How well do first-principles methods describe TlCr5Se8 (C2/m)?

Volume. Calculations give 21.52 Å³/atom with rVV10, 21.04 Å³/atom with optB88-vdW, 22.83 Å³/atom with RPBE, 20.42 Å³/atom with optB86b-vdW, 18.4 Å³/atom with LDA, 21.85 Å³/atom with HSE, 20.46 Å³/atom with revTPSS, 21.82 Å³/atom with PBE0, 19.95 Å³/atom with vdW-DF-cx, 21.26 Å³/atom with GGA-PBE, 19.54 Å³/atom with GGA-PBEsol, 21.74 Å³/atom with r²SCAN, 23.96 Å³/atom with vdW-DF2 and 21.28 Å³/atom with r2SCAN+rVV10. Experiment gives 20.76 Å³/atom (diffraction).